vdW-DF3-opt1 gives AsS₂ [C2] a calculated E_g of 1.71 eV.
hybrid DFT (HSE06) predicts that LiAgIn₂Se₄ [C2] has a calculated E_g of 1.81 eV.
hybrid DFT (HSE06) gives Pb₆Cd₂TeSSe₆ [I4mm] a calculated E_g of 0.35 eV.
DFT-LDA predicts that Ba₂Pt₄GeSb₃ [P4̄m2] (biaxially strained by +2.4% in the (110) plane) has a calculated E_g of 0.00 eV.
hybrid DFT (HSE06) predicts that FrRbK2Cl4 [P2/m] has a calculated E_g of 5.95 eV.
hybrid DFT (HSE06) predicts that WSnPt₂S₈ [C2/m] has a calculated E_g of 0.00 eV.
hybrid DFT (HSE06) predicts that Co3Ni5 [I-4m2] has a calculated E_g of 0.00 eV.
LAK predicts that CrSeO6 [P4/mmm] has a calculated E_g of 0.00 eV.
DFT (r2SCAN) predicts that γ-Ti3O5 [C2/c] (+4.5% shear strain between [010] and [100]) has a calculated E_g of 0.00 eV. Experiment gives unstrained Ti3O5 (C2/m) a band gap of 0.3 eV (single crystal, 295 K, onset of optical conductivity from polarized reflectivity).
DFT (r2SCAN) gives Sr₂CaB₆O₁₂ [R3̄] a calculated E_g of 5.73 eV.
B1WC gives Si2C3 [C2/m] (+2% uniaxial strain along [100]) a calculated E_g of 2.06 eV.
B3PW91 predicts that Hf₂Zr₂Se₇Te [Pm] has a calculated E_g of 0.84 eV.
DFT-LDA predicts that LaY₅Sc₂O₁₂ [P1] has a calculated E_g of 4.26 eV.
hybrid DFT (HSE06) predicts that Hf₃NbCN₃ [Amm2] (biaxially strained by -0.5% in the (001) plane) has a calculated E_g of 0.00 eV.
AM05 gives V₂Ag₅ [I4/mmm] (keeping the Ti₂Ag₅ lattice) a calculated E_g of 0.00 eV.
hybrid DFT (HSE06) gives ordered CdS₀.₇₅Te₀.₂₅ [Pm] a calculated E_g of 1.32 eV.